Simulation summary

Formula & Symmetry & System & Functional & Remark & Result & experiment \\
\hline
YRe$_2$SiC & Cmcm & ε$_{biax}$ = +1% in the (001) plane & PBE & - & V/N 16 Å3/atom & - \\
SnSi$_2$Ge$_3$ & I-4m2 & - & PBE & doubtful: the gap is so narrow that the bands may be inverted & electron effective mass m* 0.13 m₀ & - \\
GaCl2 & Pnna & - & HSE06@PBE & - & theoretical minimum direct band gap 4.586 eV & - \\
Fe5Pt3Ni2 & P4/mmm & +1.5% uniaxial strain along [100], other dimensions held & PBE & - & N(E) within ~0.2 eV of E$_F$ 0.700 states/eV per atom; degree of spin polarisation around E$_F$ -52.50 %; largest on-site spin moment 2.932 Bohr magnetons & - \\
ordered Sn$_{0.5}$Si$_{0.5}$O$_2$ & I-4 & +1% biaxial strain parallel to (110), zero out-of-plane strain & PBE+D3(BJ) & - & theoretical VBM–CBM gap 3.2 eV & - \\
scandium lead bismuth oxide (ScPb$_2$BiO$_6$) & Pmm2 & keeping the ScPb$_2$NbO$_6$ lattice & r2SCAN & - & theoretical VBM–CBM gap 0.4 eV & - \\
MgPb intermetallic & Pmma & - & r2SCAN & - & Fermi-surface average of v$_F$ 12.04 10⁵ m/s & - \\
Sr2RuNbO6 & C2/m & +2% uniaxial strain along [010] & SevenNet-0 (machine-learned potential) & - & elastic strain energy 2.227 meV atom⁻¹; σ (uniaxial, tension positive) 2.775 GPa & - \\
fluorite TiO2 & Fm-3m & - & PET-OMat-S (machine-learned potential) & - & V/N 9 Å3/atom & TiO2 (P42/mnm): volume 10.41 Å³/atom (diffraction) \\
ordered Zr$_{0.5}$Ti$_{0.5}$N & P4/mmm & - & PBEsol & - & N(E) within ~0.4 eV of E$_F$ 0.392 states/eV per atom & - \\
titanium nitride (TiN) & - & ε$_{biax}$ = +2.4% in the (111) plane & SCAN & - & theoretical VBM–CBM gap 0.0 eV & unstrained TiN (rock-salt (B1), Fm-3m): band gap 0 eV (a metal, no gap) \\
BAlAsN & P3m1 & - & LDA & without LO-TO splitting & highest phonon wavenumber at q = 0 (without LO–TO splitting) 876 cm^-1 & - \\
MnFe$_3$PdNi$_3$ intermetallic & P4mm & ε_[110] = -0.5%, uniaxial & PBE & - & V/N 12 Å3/atom & - \\
GeO & P4/nmm & - & optB88-vdW & doubtful: the cell is unstable against strain in DFT & C$_{11}$ 97.52 GPa; C$_{12}$ 116.9 GPa; C$_{13}$ 19.27 GPa; C$_{33}$ 49.33 GPa; C$_{44}$ 28.86 GPa & - \\
CaTi$_2$GeO$_6$ & Fm-3m & - & optB88-vdW & - & electron effective mass m* 0.57 m₀ & - \\
strontium titanium cobalt oxide (Sr$_2$TiCoO$_6$) & P4/mmm & ε_[001] = +4.5%, uniaxial & PBEsol & - & N(E) within ~0.2 eV of E$_F$ 0.517 states/eV per atom; degree of spin polarisation around E$_F$ -89.55 %; σ (uniaxial, tension positive) 8.297 GPa & - \\